Compound & Space group & Method & Result & measured \\
\hline
HfMoO4(TeO3) & R3, rhombohedral & r2SCAN meta-GGA & net magnetic moment μ 0.0 μ_B/atom & - \\
B2 rubidium iodide & - & a fit to the RPA's screening (on r2SCAN's bands) & range-separation parameter 1.17 Å⁻¹ & - \\
AgUOsO6 & P21, monoclinic & r2SCAN+U & formation enthalpy -1.9 eV/atom & - \\
CsNb4O6 & P4/mmm & r2SCAN meta-GGA & formation enthalpy -2.4 eV/atom & - \\
LuCl3 & Pnma & r2SCAN+D4 & mass per unit volume 4.91 g/cm^3 & LuCl3 (C2/m): density 3.98 g/cm³ \\
Rb2NiPdF6 & I4/mmm & r2SCAN linear response & magnon band width W_mag (linear-response method) 20 meV; θCW (linear response) -85 K; spin-wave speed c from linear-response exchange parameters 12.4 km s⁻¹ & - \\
Co3PdF12 & C2/c, monoclinic & r2SCAN+U & highest magnetic moment on any atom 3.11 μB; saturation magnetisation μ_0M_s 0.00 T; energy of the lowest non-ferromagnetic order relative to the ferromagnetic state -78 meV per magnetic atom & - \\
BaFe4S7 & Cm, monoclinic & r2SCAN meta-GGA & formation enthalpy -0.8 eV/atom & - \\
pyrite-type MnTe2 & Pa-3 & r2SCAN+rVV10 & mass per unit volume 6.28 g/cm^3; decomposition energy ΔEd (compound minus competing phases) 5 meV/atom; atomization energy per atom 3.23 eV/atom & density 6.15 g/cm³ (from lattice constant) \\
LiPt & Fd-3m & r2SCAN meta-GGA & volume 14 Å^3/atom & LiPt (P-6m2): volume 13.62 Å³/atom (diffraction) \\
HfZrN2 & R-3m & r2SCAN meta-GGA & volume 12 Å^3/atom & - \\
Ni6Si2As & P-62m, hexagonal & DFT (PBE) & mass per unit volume 7.74 g/cm^3; decomposition energy ΔEd (compound minus competing phases) 25 meV/atom; atomization energy per atom 4.94 eV/atom; density of states at the Fermi energy 0.31 per eV per atom & - \\